MgZn4O5 (Immm)
functional: MACE-MPA-0 (machine-learned potential)
volume per atom: 10.1 Å³ per atom

tetragonal Ta2MnIn (P4/mmm, tetragonal)
functional: DFT (PBEsol)
enthalpy of formation: 0.01 eV per atom

tetragonal Sr2HfNbSe6 (P4/mmm, tetragonal)
functional: HSE06 hybrid DFT
near-Fermi-level density of states (DOS, window half-width ≈ 0.2 eV): 0.207 states/eV per atom

Sc8Te3Se9 (C2), +4.5% biaxial strain in the (010) plane
functional: HSE06 hybrid DFT
volume per atom: 27.3 Å³ per atom

orthorhombic ScRhPb (Pnma, orthorhombic)
functional: DFT (PBEsol)
near-Fermi-level density of states (DOS, window half-width ≈ 0.4 eV): 0.510 states/eV per atom
Hill shear modulus: 24.14 GPa
polycrystalline Young's modulus (Hill): 66.52 GPa
νH: 0.378
aggregate compressional wave velocity VP: 3.507 km/s
aggregate shear-wave velocity VS: 1.553 km/s

SnS (P21/m), -1% biaxial strain in the (001) plane
functional: r²SCAN+rVV10
energy difference ΔE with respect to the unstrained lattice: 1.379 meV atom⁻¹
mean biaxial stress (tension positive): -0.882 GPa

monoclinic SrP (C2/m, monoclinic)
functional: optPBE-vdW
remark: doubtful: the average over energy may be far from the value at the Fermi level itself, and can even change the other way
near-Fermi-level density of states (DOS, window half-width ≈ 0.2 eV): 0.545 states/eV per atom

tetragonal Ag3PS4 (I-42m, tetragonal), -3% biaxial strain in the (001) plane
functional: evGW@r²SCAN
theoretical Eg (direct): 2.738 eV
observed: unstrained Ag3PS4 (Pmn21): optical gap = 2.43 eV (at room temperature, by diffuse reflectance)